Calculated properties

SCAN gives MgNi₂O₄ (magnesium nickel oxide) (space group Fddd) (at the lattice parameters of MgMn₂O₄) a net magnetic moment μ of 0.00 μB/atom.
DFT (PBE) gives SbCoO3 (space group R3) a net magnetic moment μ of 0.00 μB/atom.
r2SCAN meta-GGA gives intermetallic Co₃Sn₂ (space group R3̄m) (under biaxial strain of +3% in the (0001) plane) a net magnetic moment μ of 0.87 μB/atom.
PBE+U predicts that Gd₃InO₆ (gadolinium indium oxide) (space group R3̄) has a net magnetic moment μ of 0.00 μB/atom.
DFT-LDA predicts that CrN (space group I4/mmm) (-4.5% biaxial strain in the (001) plane, other dimensions held) has a net magnetic moment μ of 0.00 μB/atom.
r²SCAN+rVV10 predicts that AgMoP₂Se₆ (space group C2) has a net magnetic moment μ of 0.30 μB/atom.
DFT (PBEsol) predicts that Sr₂HfFeO₆ (strontium hafnium iron oxide) (space group Fm3̄m) (under biaxial strain of +0.8% in the (001) plane) has a net magnetic moment μ of 0.20 μB/atom.
r2SCAN meta-GGA predicts that intermetallic FeCoNi (space group I4mm) has a net magnetic moment μ of 1.80 μB/atom. Experimentally, Fe0.333Co0.333Ni0.333 (alloy, Fm-3m) has a saturation moment per atom of 1.702 μB (5 K, SQUID magnetometry).